DFT results

Q: What does PBEsol give for HgZn2S2Se [P3m1]?
A: The elastic constant C13 is 45.15 GPa, the elastic constant C33 is 120.8 GPa, the elastic constant C44 is 21.70 GPa, the Voigt-Reuss-Hill Poisson ratio ν_VRH is 0.336, the longitudinal sound speed in the polycrystalline material is 4.092 km/s and the polycrystalline shear wave velocity is 2.033 km/s.

Task: estimate the r²SCAN result for SrAgTaS4 [P21/m].
Answer: formation energy from the elements -1.26 eV/atom

Q: What does PET-MAD-S 1.6 (machine-learned potential) give for the (101) facet of tetragonal La3Ta2N6 [I4/mmm] (7.9 Å thick film)?
A: The specific surface energy is 1.26 J/m^2.

Q: What does DD-r²SCANH give for the neutral Ge_Sn defect (site 3 of 3) in monoclinic Sn3GeO8 [Cm] (36-atom supercell)?
A: The theoretical max. energy gap near EF is 5.218 eV and the theoretical HOMO-LUMO gap is 5.218 eV.

Task: estimate the MEAM (force field) result for the (10-11) facet of rhombohedral Ti7Ni6 [R-3m] (4.1 Å thick film).
Answer: specific surface energy 2.81 J/m^2

Task: estimate the HSE06 result for the (010) facet of monoclinic CdZn3S4 [Cm] (7.7 Å thick film).
Answer: theoretical smallest direct gap 3.459 eV
When Cd0.25Zn0.75S (alloy, P63mc) is measured, the band gap is 3.2 eV (film, optical absorption).

Task: estimate the PBEsol result for triclinic In3Ga3N3PAs2 [P1].
Answer: formation energy from the elements 0.03 eV/atom

Q: What does optB88-vdW give for Heusler NbCo2Al (remark: doubtful: the average over energy may be far from the value at the Fermi level itself, and can even change the other way)?
A: The spin polarization around the Fermi energy is 17.75 %.